Simulation summary

wurtzite BeO, +6.75% shear, axes [1-100] and [11-20] by PBE0-1/3 => theoretical Eg (direct) 11.03 eV; vs experiment: unstrained BeO (wurtzite, P63mc): band gap 10.6 eV
CuAu-ordered InGaP2 [P-4m2, #115], uniaxially strained by +1% along [001] by hybrid DFT (HSE06) => theoretical Eg (direct) 1.765 eV; vs experiment: unstrained Ga0.5In0.5P (alloy, F-43m): band gap 1.98 eV
Cd1 Mg1 P4 Si2 [I-4, #82], (001) biaxial strain, ε = -1.2% by hybrid DFT (HSE06) => theoretical Eg (direct) 2.235 eV, strain energy 1.949 meV/atom, half-trace of the in-plane stress tensor (compression negative) -1.256 GPa
Cu2 In1 O4 Sc1 [C2/m, #12] by DFT (LDA) => theoretical Eg (direct) 1.194 eV
Hg1 S1 Se4 Zn4 [R3m, #160], (10-10) biaxial strain, ε = -0.5% by CAM-B3LYP => theoretical Eg (direct) 3.651 eV, strain energy 0.436 meV/atom, half-trace of the in-plane stress tensor (compression negative) -0.589 GPa
ScGa2AlN4 [Amm2], +0.75% uniaxial strain along [100] by DFT (PBEsol) => theoretical Eg (direct) 2.649 eV
As2 Cs1 Mg2 Rb1 [P4mm, #99] by hybrid DFT (HSE06) => theoretical Eg (direct) 1.863 eV
Hf2 Nb1 S12 V5 [P1, #1] by hybrid DFT (HSE06) => theoretical Eg (direct) 1.394 eV
Cu1 La1 Se1 Te1 [R-3m, #166] by PBEsol+SOC => theoretical Eg (direct) 0.397 eV
rock-salt SrO [Fm-3m, #225], uniaxially strained by -0.5% along [110] by hybrid DFT (HSE06) => theoretical Eg (direct) 4.877 eV; vs experiment: unstrained SrO (NaCl type, Fm-3m): smallest direct gap 5.79 eV (single crystal, 2 K, direct gap at X point)
CaMg3Se4 [Cm] by GW (G0W0@r2SCAN) => theoretical Eg (direct) 4.281 eV
Bi1 I6 In1 Na2 [R3, #146] by DFT (LDA) => theoretical Eg (direct) 1.695 eV
Li6 S2 Se1 [I4/mmm, #139] by DFT (PBEsol) => theoretical Eg (direct) 3.291 eV
Cd1 Hg1 Mg1 Se3 [Cm, #8] by hybrid DFT (HSE06) => theoretical Eg (direct) 1.538 eV
LiIn2SbTe2 [I-4m2], +1.5% biaxial strain in the (110) plane by DFT (PBEsol) => theoretical Eg (direct) 0.308 eV
Na2SrSnTe4 [I-42m] by MS1 => theoretical Eg (direct) 0.744 eV